Simulation summary

r2SCAN gives tetragonal Ti3TaIn2 (P4/mmm) (pressurized to 10 GPa) a lattice constant a of 3.243 Å, a lattice constant c of 9.820 Å, a density of 8.910 g/cm³ and a mean distance to the nearest neighbour of 2.796 Å.
r2SCAN predicts that orthorhombic ScZnGaO4 (Imma) has a lattice constant a of 5.967 Å, a lattice constant b of 6.118 Å, a lattice constant c of 8.510 Å, a density of 5.218 g/cm³ and a mean distance to the nearest neighbour of 2.002 Å.
r2SCAN predicts that MgZnO2 (Pmmn) (+1% biaxial strain in the (100) plane) has a lattice constant a of 2.984 Å, a lattice constant b of 4.274 Å, a lattice constant c of 6.048 Å, a density of 5.239 g/cm³, a mean distance to the nearest neighbour of 2.109 Å and a shortest distance from Mg to its first shell of neighbours of 2.099 Å.
r2SCAN predicts that tetragonal Ni8Sn (I4/mmm) ((001) plane strained biaxially by -1.5%) has a lattice constant a of 7.459 Å, a lattice constant c of 3.654 Å, a density of 9.610 g/cm³, a mean distance to the nearest neighbour of 2.420 Å, a shortest distance from Ni to its first shell of neighbours of 2.370 Å and a longest distance from Ni to its first shell of neighbours of 2.584 Å.
PBEsol gives tetragonal LiAgCl2 (P-4m2) a lattice constant a of 4.023 Å, a lattice constant c of 5.606 Å, a density of 3.399 g/cm³ and a mean distance to the nearest neighbour of 2.411 Å.
r2SCAN+D3(BJ) predicts that monoclinic Mo2W2Se7S (Cm) (under uniaxial strain of -1.5% in the [001] direction) has a lattice constant a of 26.61 Å, a lattice constant b of 3.294 Å, a lattice constant c of 5.599 Å, a density of 7.921 g/cm³, a mean distance to the nearest neighbour of 2.485 Å and a shortest distance from W to its first shell of neighbours of 2.513 Å.
r2SCAN gives anatase hafnium dioxide a lattice constant a of 3.979 Å, a lattice constant c of 10.47 Å, a density of 8.431 g/cm³, a mean distance to the nearest neighbour of 2.051 Å, a shortest distance from Hf to its first shell of neighbours of 2.051 Å and a longest distance from Hf to its first shell of neighbours of 2.120 Å. Experimentally, HfO2 (tetragonal, P42/nmc) has a density of 10 g/cm³.
r2SCAN gives tetragonal LuGeS (P4/nmm) a lattice constant a of 3.706 Å, a lattice constant c of 8.598 Å, a density of 7.866 g/cm³, a mean distance to the nearest neighbour of 2.683 Å and a mean distance from Ge to its 4 nearest neighbours of 2.620 Å.
HSE06+D3 gives Li2TeIBr5 (Cm) (+1% uniaxial strain along [100]) a lattice constant a of 6.956 Å, a lattice constant b of 11.80 Å, a lattice constant c of 6.601 Å, a density of 4.098 g/cm³, a mean distance to the nearest neighbour of 2.671 Å and a shortest distance from I to its first shell of neighbours of 2.843 Å.
r2SCAN predicts that rhombohedral Be3ZnS2Se2 (R3m) has a lattice constant a of 3.636 Å, a lattice constant c of 35.89 Å, a density of 3.812 g/cm³ and a mean distance to the nearest neighbour of 2.174 Å.
r2SCAN predicts that trigonal SrMgZn2Ge2 (P-3m1) ((0001) plane strained biaxially by -0.8%) has a lattice constant a of 4.237 Å, a lattice constant c of 7.945 Å, a density of 5.216 g/cm³, a mean distance to the nearest neighbour of 2.665 Å, a shortest distance from Zn to its first shell of neighbours of 2.469 Å and a longest distance from Zn to its first shell of neighbours of 2.469 Å.
HSE06 predicts that Cs3K2AgSb2 (R-3m) (-4.5% biaxial strain in the (0001) plane) has a lattice constant a of 6.013 Å, a lattice constant c of 30.20 Å, a density of 4.364 g/cm³, a mean distance to the nearest neighbour of 3.288 Å, a shortest distance from K to its first shell of neighbours of 3.565 Å and a longest distance from K to its first shell of neighbours of 3.806 Å.
r2SCAN predicts that cubic dicesium sodium yttrium hexachloride (Fm-3m) has a lattice constant a of 10.73 Å, a density of 3.171 g/cm³ and a mean distance to the nearest neighbour of 2.872 Å. In the lab, it shows a = 10.732 Å (X-ray powder diffraction).
r2SCAN predicts that Cd2HgSTe2 (I-4m2) has a lattice constant a of 4.501 Å, a lattice constant c of 18.81 Å, a density of 6.212 g/cm³ and a mean distance to the nearest neighbour of 2.710 Å.
r2SCAN predicts that hexagonal YAuSn (P63mc) has a lattice constant a of 4.669 Å, a lattice constant c of 7.482 Å, a density of 9.512 g/cm³ and a mean distance to the nearest neighbour of 2.865 Å. When it is measured, a = 4.636 Å (X-ray diffraction).
r2SCAN gives Ba2MgInZn2Ga4 (C222) a lattice constant a of 6.471 Å, a lattice constant b of 11.30 Å, a lattice constant c of 6.484 Å, a density of 5.768 g/cm³, a mean distance to the nearest neighbour of 2.838 Å and a shortest distance from Ba to its first shell of neighbours of 3.475 Å.